{"compound": "MgTe", "space_group": "P63/mmc", "system": "temperature: 900, bands: hse06, carriers: electrons, doping: 19", "method": "derived from AMSET without the carriers' screening of phonons (r2SCAN's bands fitted to HSE06's, with spin-orbit coupling), and from the phonons' Boltzmann equation (r2SCAN+rVV10)", "n-type zT_max at 900 K with κ_lat extrapolated from 300 K": 0.81}
{"compound": "Sr2GaIrAsO3", "space_group": "P4/nmm", "method": "r²SCAN", "theoretical density [g/cc]": 7.48, "cohesive energy per atom [eV atom⁻¹]": 5.17, "density of states at the Fermi energy [per eV per atom]": 0.157}
{"compound": "NaCl-type SmBi", "method": "r²SCAN", "atomic volume [Å3/atom]": 33.1, "observed": "volume 32.19 Å³/atom (diffraction)"}
{"compound": "Zr3C2Cl2", "space_group": "P3m1", "method": "r²SCAN", "width of the hyperbolic energy window [eV]": 0.00, "CIELAB chroma": 7, "lightness in CIE L*a*b* colour space": 58, "redness (a*)": 7, "color coordinate b*": -3, "smallest eigenvalue of the plasma frequency tensor [eV]": 0.45}
{"compound": "Na3Nb3MoTe8", "space_group": "P63/mmc", "method": "r2SCAN+rVV10", "calculated Kane energy EP of the lowest direct interband transition [eV]": 0.00}
{"compound": "TlNbI3Br3(11-20) surface", "space_group": "R3", "method": "r2SCAN+rVV10", "specific surface energy [J m⁻²]": 0.17}
{"compound": "Mg3H4O(01-13) surface", "space_group": "P3m1", "method": "r²SCAN", "specific surface energy [J m⁻²]": 0.56}
{"compound": "Sc2Ti5Ge2N10", "space_group": "P-3m1", "method": "r2SCAN+rVV10", "smallest eigenvalue of the plasma frequency tensor [eV]": 0.26, "principal plasma energy ratio ħω_p,mid/ħω_p,max": 1, "solar absorptivity of a planar surface [%]": 48, "light transmittance τv of a layer of thickness 10 nm under daylight illumination [%]": 78, "localized surface plasmon resonance quality factor −ε1/ε2 at 633 nm": 0.00, "power reflection coefficient at 633 nm [%]": 7}